Computed values

According to r²SCAN, RhCoGe2 in P21/m has a site magnetic moment (max.) of 1.09 Bohr magnetons, a μ_0M_s of 0.00 T, an abs((N_↑ − N_↓)/(N_↑ + N_↓)) at E_F of 0.00 % and an energy of the lowest non-ferromagnetic order relative to the ferromagnetic state of -73 meV per magnetic atom.
According to r²SCAN, SnW13V3Sb in I4mm has an area-averaged γ of the equilibrium crystal shape (ECS) of 0.86 J/m2, a largest {hkl} Wulff area fraction of 82 % and a particle elongation (Gibbs–Wulff construction) of 1.
According to r²SCAN, Na7GdBe8GaO32As7 in C2 has a crystallographic density D_x of 3.64 g cm⁻³, a formation energy with respect to competing phases of 44 meV atom⁻¹ and an atomisation energy per atom of 4.94 eV per atom.
At the r²SCAN level, the Al2GaSb3 (116) surface in I-4m2 shows a specific surface energy of 0.62 J/m2.
According to r²SCAN, Zn2Be3Ir4 in I4/mmm has a net magnetization of 0.00 μB/atom.
At the r²SCAN+U level, AlNiLiO4 in P4122 shows a compression modulus of 163 GPa.
According to GGA-PBEsol, Ti2ZrSc2N5 in R-3m has a compression modulus of 256 GPa.
At the r²SCAN level, Zr11PbN16 in Pm shows a crystallographic density D_x of 6.76 g cm⁻³ and an atomisation energy per atom of 6.62 eV per atom.
At the r²SCAN level, Ni2Mn in I41/amd shows an rms electron velocity at the Fermi level of 4.81 10⁵ m/s, a plasma energy along the a direction of 5.30 eV, an ω_p (E ∥ b) of 5.30 eV and a plasma frequency along the c axis of 4.82 eV.
At the HSE level, Zr6ULi14N14 in P-3 shows a calculated E_gap of 0.33 eV.
According to r²SCAN+D4, Mo2Bi5O11Cl5 in P-1 has a net magnetization of 0.00 μB/atom.
At the r²SCAN+rVV10 level, NiAs-type MgTe in P63/mmc shows an average volume per atom of 26.0 Å³ per atom. Experiment gives MgTe (P63mc) a volume of 32.42 Å³/atom (diffraction).
According to r²SCAN+rVV10, KGaSe2 in I-4m2 has an average volume per atom of 25.7 Å³ per atom.
According to r²SCAN+U, β-V2Mn2O7 has a compression modulus of 100 GPa.
According to r²SCAN, MoTl2O4 in C2 has a heat of formation of -1.68 eV per atom.
According to HSE, OsIrSbTeSeS in Pca21 has a calculated E_gap of 1.08 eV.
At the r²SCAN level, Fe9Mn3Si4 in Amm2 shows a site magnetic moment (max.) of 2.67 Bohr magnetons, a μ_0M_s of 1.86 T, an abs((N_↑ − N_↓)/(N_↑ + N_↓)) at E_F of 2 % and an energy of the lowest non-ferromagnetic order relative to the ferromagnetic state of 6 meV per magnetic atom. When Fe2.25Mn0.75Si (alloy, Fm-3m) is measured, the ordered moment is 0.4 μB (for Fe, A and C sites, approximate, neutron diffraction) and the saturation moment per atom is 0.65 μB (saturation magnetization).
At the r²SCAN+rVV10 level, the (100) surface of Ba2Ga6Sn9Sb2 in F-43m (remark: may be polar) shows a specific surface energy of 0.74 J/m2.
According to r²SCAN, ZnBe7Pd8 in Pm-3m has a net magnetization of 0.00 μB/atom.
At the r²SCAN level, Ba3O8 in I4/mmm shows a crystallographic density D_x of 4.50 g cm⁻³, a formation energy with respect to competing phases of 48 meV atom⁻¹ and an atomisation energy per atom of 4.29 eV per atom.
According to RPBE, the ScY2S4 (100) surface in I4/mmm has a CO adsorption energy (RPBE) of -0.44 eV.
At the r²SCAN level, Au4Zr9C6 in I4/mmm shows an average volume per atom of 15.5 Å³ per atom.
According to r²SCAN, Ta7Sb2O in I4/mmm has a net magnetization of 0.00 μB/atom.
According to r²SCANh, Li5GeS2 in P-3m1 has a calculated min. direct gap of 1.78 eV, a calculated E_gap with SO coupling of 1.55 eV, a crystallographic density D_x of 2.23 g cm⁻³ and a formation energy with respect to competing phases of 23 meV atom⁻¹.
At the HSE level, La3Sb5O12 in I-43m shows an average volume per atom of 17.5 Å³ per atom.
At the r²SCAN level, Y2Ge5 in Immm shows a compression modulus of 80 GPa.
According to r²SCAN, Ni2Cu7Be8Pb in P4/nmm has an area-averaged γ of the equilibrium crystal shape (ECS) of 0.55 J/m2, a largest {hkl} Wulff area fraction of 79 %, an equilibrium crystal shape (ECS) flatness of 6.95, a particle elongation (Gibbs–Wulff construction) of 1, a Wulff crystal sphericity of 0.53 and a formation energy of a 5 nm nanoparticle of -0.059 eV per atom.
At the r²SCAN+rVV10 level, the Al3Ir4Li (116) surface in I4/mmm shows a specific surface energy of 2.89 J/m2.
At the r²SCAN level, Nb3Ru7O20 in P21/m shows a heat of formation of -1.72 eV per atom.
At the r²SCAN+rVV10 level, Al2Ga2GeSb2Te in P21212 shows an average volume per atom of 27.6 Å³ per atom.
At the r²SCAN level, Ti3CoO7 in P-1 shows a η_OER of 0.55 V, a ΔG_O* − ΔG_OH* of 1.30 eV, an OH adsorption free energy of 1.39 eV and an absolute deviation of the OH* → O* reaction free energy from 1.6 eV of 0.30 eV.
According to r²SCAN, the point defect V_C^{×} in Ta2BC in Cmcm has an E_vac (most electronegative element) of 1.03 eV and a change in total cell magnetization due to one vacancy of 0.00 Bohr magnetons.